Calculated properties

compound & symmetry & method & result & experimental value \\
\hline
RhSBr$_{5}$ & P$\bar{1}$ & hybrid DFT (HSE06) & calculated least direct gap 2.53 eV & - \\
magnesium indium selenide & C2/m & DFT (r2SCAN) & volume 28.1 Å³/atom & - \\
manganous fluoride & Fd$\bar{3}$m & DFT (PBE) & volume 32.2 Å³/atom & MnF2 (P42/mnm): volume 13.10 Å³/atom (diffraction) \\
Cs$_{6}$NaSbPo & P$\bar{6}$ & r2SCAN+rVV10 & density 3.53 g/cm³; cohesive energy 1.83 eV/atom & - \\
KNi$_{2}$F$_{7}$ (potassium nickel fluoride) & Imma & r2SCAN+U & net moment 0.20 μB/atom & - \\
Yb-Be-Sn compound YbBeSn & P6$_{3}$mc & DFT (r2SCAN) & net moment 0.00 μB/atom & - \\
Ce2Co3Ni & R-3m & DFT (PBE) & bulk modulus 137 GPa & - \\
M-yttrium orthoniobate & - & hybrid DFT (HSE06) & calculated band gap 5.28 eV & band gap 4.4 eV (transmittance) \\